{"formula": "beta-gallium monosulfide", "case": "based on the r²SCAN-rVV10 crystal structure", "xc": "HLE17", "theoretical minimum vertical gap between the valence and conduction bands [eV]": 2.29, "expt.": "smallest direct gap = 3.05 eV (hexagonal)"}
{"formula": "scheelite-type hafnium germanate", "xc": "PBE+D3", "theoretical band gap [eV]": 4.18}
{"formula": "Nd4InSbS9", "sg": "P43212", "case": "on the r2SCAN structure", "xc": "G0W0 and the Wannier-Mott model, for the lowest exciton, which may be dark or indirect", "remark": "with the binding by the Wannier–Mott model; 4f levels left out", "theoretical optical band gap [eV]": 3.30, "expt.": "Nd4InSbS9 (tetragonal): band gap = 2.12 eV"}
{"formula": "YGG (Y3Ga5O12)", "sg": "Ia-3d", "case": "at the r2SCAN geometry", "xc": "CAM-B3LYP", "theoretical band gap [eV]": 8.53, "expt.": "optical gap = 5.5 eV (295 K, absorption onset)"}